compound; space group; system; theory; remark; result; measured
NbMoS₂Se₂; Amm2; -; rVV10; -; density of states within about 0.4 eV of the Fermi energy 0.527 states/eV per atom; -
Al₆P₃As₂Sb; P3m1; -; PBEsol; doubtful: the gap is so narrow that the bands may be inverted; hole effective mass mh* harmonically averaged over directions 0.280 mₑ; -
Al₃InP₂Sb₂; Cm; +1.5% shear strain between [010] and [001]; r2SCAN; without LO-TO splitting; highest phonon wavenumber at q = 0 (without LO–TO splitting) 390 cm^-1; -
Sr₃SeTe₂; P-3m1; on the lattice of Ba3SeTe2; PBE0; -; calculated energy gap 3.40 eV; -
NbTaSc₂O₈; P2; -; HSE06; -; E_f -3.29 eV/atom; -
Zn₂Ni₂NbTi; P-3m1; -; r2SCAN+SOC; -; mean atomic volume 13.4 Å3/atom; -
PdNiTi₄; P4/mmm; -; PET-OMat-S (machine-learned potential); -; mean atomic volume 15.4 Å3/atom; -
Ti₂Si₂O₇; C2/m; -; PBEsol; without LO-TO splitting; highest phonon wavenumber at q = 0 (without LO–TO splitting) 1184 cm^-1; -
Cs3Bi2Br9; P-3m1; -1.5% biaxial strain in the (0001) plane; HSE06; -; mean atomic volume 40.4 Å3/atom; unstrained Cs3Bi2Br9 (P-3m1): volume 38.79 Å³/atom (diffraction)
InZnAuBa; R3m; -; HSE06; -; "density of states within about 0.2 eV of the Fermi energy 0.693 states/eV per atom; ⟨vF⟩ 4.179 10⁵ m/s"; -
MgGeN₂; P3m1; -2% uniaxial strain along [0001]; AM05; -; mean atomic volume 11.8 Å3/atom; -
Al₂PdHf; P4/mmm; -; HISS; -; calculated energy gap 0.00 eV; -
Ru₂CaBGe₂; P4/mmm; -; r2SCAN; -; mean atomic volume 15.8 Å3/atom; -
Ba2GeSiN4; I-4; -; PET-OMAD-S+D3(BJ) (machine-learned potential); -; lowest ω_opt(Γ) (< 0 if imaginary) 106.3 cm^-1; -
ZnLiPO₄; I-4; -; PBEsol; -; Debye characteristic temperature from elastic data 425.2 K; -
SnAgAu₂; Pm; -; PBEsol; -; lowest ω_opt(Γ) (< 0 if imaginary) 36.37 cm^-1; -
InAu₃Sc₄; R-3m; at 1.5 GPa; PBEsol; -; density of states within about 0.2 eV of the Fermi energy 0.807 states/eV per atom; -
monoclinic HfO₂; -; +1.5% shear strain between [100] and [010]; PET-OMat-S (machine-learned potential); -; "E_strain 1.054 meV atom⁻¹; stress in shear 1.938 GPa"; -
Bi₄MgO₈; P-1; +1% biaxial strain in the (001) plane; PBEsol; -; lowest ω_opt(Γ) (< 0 if imaginary) 53.88 cm^-1; -
SrZn4S5; C2/m; -; PBEsol; -; lowest ω_opt(Γ) (< 0 if imaginary) -104.4 cm^-1; -
Sr2AuAs; R-3m; -; PBEsol; -; "Debye characteristic temperature from elastic data 171.9 K; hole effective mass mh* harmonically averaged over directions 0.384 mₑ"; -
Al₄CdZnO₈; C2/m; -; EV93; -; conduction-band effective mass 0.33 mₑ; -
ordered AlAs₀.₂Sb₀.₈; Imm2; -; PBEsol; doubtful; "one-third of the trace of the high-frequency dielectric tensor 11.62; isotropic average of the lattice thermal conductivity tensor at 300 K 24.84 W/mK; average lattice thermal conductivity of the isotopically pure crystal at 300 K 25.18 W/mK; isotropically averaged refractive index n(λ → ∞) 3.409"; -
Zn₂HgCd₂S₅; R3m; -; HISS; -; calculated energy gap 2.17 eV; -
Sn2Sb2Te5; P-3m1; -; r2SCAN+rVV10; -; E_f -0.20 eV/atom; -
AgPd₃Ta₂; P4mm; -; PBEsol; -; mean atomic volume 15.8 Å3/atom; -
CuAl3As2S2; P-4m2; -; PBEsol; -; calculated energy gap 1.14 eV; -
GaIn₂Hf; I-4m2; -; OFR2; -; E_f -0.16 eV/atom; -
TiHf₃Se₅Te₃; P3m1; at 8 GPa; LDA; -; mean atomic volume 20.9 Å3/atom; -
Bi₃Rb₃Te₂SSe₃; Cm; -; optB88-vdW; -; E_f -0.79 eV/atom; -
BaCaCdTe3; Cmcm; -; r2SCAN; without LO-TO splitting; highest phonon wavenumber at q = 0 (without LO–TO splitting) 184 cm^-1; -
SnMnLi₂Se₄; I-4; +1.5% biaxial strain in the (001) plane; PBEsol+U+SOC; -; calculated energy gap 1.55 eV; unstrained SnMnLi2Se4 (orthorhombic): band gap 2.03 eV